Computed values

| formula | space group | system | functional | result | observed |
|---|---|---|---|---|---|
| SeOBr2 | #4 | - | r2SCAN+D4 | volume 28.5 Å³ per atom | - |
| NiBa8Si | #129 | - | r2SCAN | volume 53.4 Å³ per atom | - |
| CuGdLiBr5 | #82 | - | r2SCAN+rVV10 | largest atomic moment 6.97 μB; magnetisation 0.00 T; lead of parallel spins over the best other order -1 meV per magnetic atom | - |
| BeB2 | P63/mmc | - | PBE | calculated band gap 0.00 eV | - |
| CoScH6 | #216 | - | r2SCAN | formation energy -0.35 eV per atom | - |
| NaNb3O6 | Immm | - | r2SCAN | calculated band gap 0.00 eV | - |
| Mg3LaSb3 | #148 | - | r2SCAN with spin-orbit coupling | spin splitting at the valence edge in r2SCAN 0.000 meV; Rashba coefficient of the valence edge in r2SCAN 0.00 eV Å; spin splitting at the conduction edge in r2SCAN 0.000 meV; Rashba coefficient of the conduction edge in r2SCAN 0.00 eV Å; valley splitting of the valence edge in r2SCAN 0.000 meV | - |
| WY2Ba3O9 | #194 | - | the learned potential PET-MAD, at its own relaxed structure and not DFT's | volume in a learned potential, at its own relaxed structure 15.81 Å³ per atom; formation energy in a learned potential, at its own relaxed structures -3.227 eV per atom; energy above rivals in a learned potential, at its own relaxed structures 61 meV per atom | - |
| Li8Sb2O10 | #2 | - | r2SCAN | formation energy -1.89 eV per atom | - |
| VTl3O4 | #44 | - | G0W0 from r2SCAN | calculated excess of the least direct gap over the band gap by G0W0, before the exciton 0.19 eV | - |
| CaHSI | #186 | - | a fit to the RPA's screening (on r2SCAN's bands) | inverse range of the screening 1.19 Å⁻¹ | - |
| ilmenite TiCoO3 | - | - | PBE | largest atomic moment 2.43 μB; magnetisation 0.00 T; lead of parallel spins over the best other order -6 meV per magnetic atom | ordered moment = 3.08 μB (ilmenite, for Co, 1.5 K, neutron powder diffraction) |
| NaSH | #11 | - | G0W0 from r2SCAN, before the exciton | calculated band gap by G0W0, before the exciton 5.81 eV | - |
| PdMnNd2O6 | #14 | - | r2SCAN+U | density 7.35 g/cm³; energy above competing phases 51 meV/atom | - |
| TcPaCrO6 | #149 | - | r2SCAN+U | volume 12.0 Å³ per atom | - |
| AgBI4 | #41 | - | r2SCAN+rVV10 | volume 35.6 Å³ per atom | - |
| Cr4LiO2N3 | #166 | - | r2SCAN | formation energy -1.48 eV per atom | - |
| TlLu2CuS4 | P2/m | - | HSE06 | calculated least direct gap 1.95 eV | - |
| CuAs2Cl | #11 | - | HSE06 | calculated band gap 1.24 eV | - |
| Pa2KCsSe6 | #225 | - | r2SCAN+rVV10 | volume 32.9 Å³ per atom | - |
| Mg4Mn5As6O24 | #82 | - | r2SCAN+U | volume 11.8 Å³ per atom | - |
| Ta2ScGdB6 | #6 | - | r2SCAN | formation energy -0.77 eV per atom | - |
| VZrI6 | #146 | - | r2SCAN+rVV10 | volume 36.5 Å³ per atom | - |
| Lu2Cr3O12 | R32 | no spin | r2SCAN+U | volume 18.8 Å³ per atom | - |